First-principles data

We ran PET-OMAD-S (machine-learned potential) on Ti3Ga (space group Pm-3n) and found that its atomic volume is 15.6 Å3/atom. In the lab, Ti3Ga (P63/mmc) shows a volume of 16.54 Å³/atom (diffraction).
When IrCo3Si4 (space group R3) is calculated with GGA-PBEsol, the c44 is 106.2 GPa, the Poisson's ratio (Hill) is 0.312, the speed of sound (longitudinal, polycrystalline) is 6.653 km/s, the polycrystalline transverse sound velocity is 3.480 km/s and the ΘD (elastic) is 516.3 K.
We ran LDA on AuPbSb (space group F-43m) (remark: without LO-TO splitting) and found that its highest-frequency Γ mode without LO–TO splitting is 92 cm-1.
When Cu2AlInSe4 (space group I-4) is calculated with GGA-PBEsol (remark: without LO-TO splitting), the highest-frequency Γ mode without LO–TO splitting is 338 cm-1.